Calculated properties

Within HSEsol, K2Mn(SO4)2·2H2O (#2) is found to have a mean atomic volume of 11.7 Å^3/atom. Experiment gives K2Mn(SO4)2·2H2O (P-1) a volume of 11.94 Å³/atom (diffraction).

Within BLYP, Ba3Gd2P4S16 (#60) is found to have a mean atomic volume of 28.2 Å^3/atom. Experimentally, it has a volume of 24.87 Å³/atom (293 K, diffraction).

hcp cobalt (#194) was studied in MS2, where its mean atomic volume equals 10.7 Å^3/atom. When it is measured, the volume is 11.07 Å³/atom (diffraction).

Ba6SbB3S12 (#14) was studied in BLYP (remark: it relaxed far from the starting structure), where its mean atomic volume equals 28.6 Å^3/atom. Experiment gives it a volume of 25.59 Å³/atom (293 K, diffraction).

Within PBE, Sc5Si3 (#193) is found to have a mean atomic volume of 19.7 Å^3/atom.

MnP-type iridium monosilicide (#62) was studied in OFR2, where its mean atomic volume equals 14.1 Å^3/atom. Experiment gives it a volume of 13.99 Å³/atom (diffraction).

B2 ScAu was studied in vdW-DF3-opt2, where its mean atomic volume equals 19.2 Å^3/atom. When it is measured, the volume is 19.14 Å³/atom (diffraction).

Within LDA, aluminium oxychloride (#59) is found to have a mean atomic volume of 14.2 Å^3/atom. When it is measured, the volume is 16.71 Å³/atom (diffraction).

tantalum trichloride (#12) was studied in SCAN, where its mean atomic volume equals 23.6 Å^3/atom. In the lab, TaCl3 (Fd-3m) shows a volume of 41.17 Å³/atom (diffraction).

Magnéli phase tetravanadium heptoxide was studied in B3LYP, where its mean atomic volume equals 10.3 Å^3/atom. Experiment gives V4O7 (P-1) a volume of 9.82 Å³/atom (diffraction).

HoNiSb (#216) was studied in optB88-vdW, where its mean atomic volume equals 21.1 Å^3/atom. Experiment gives it a volume of 20.46 Å³/atom (diffraction).

CsBiGeS4 (P21/c) was studied in AM05, where its mean atomic volume equals 29.2 Å^3/atom. In experiments on CsBiGeS4 (P21/c), the volume is 28.72 Å³/atom (153 K, diffraction).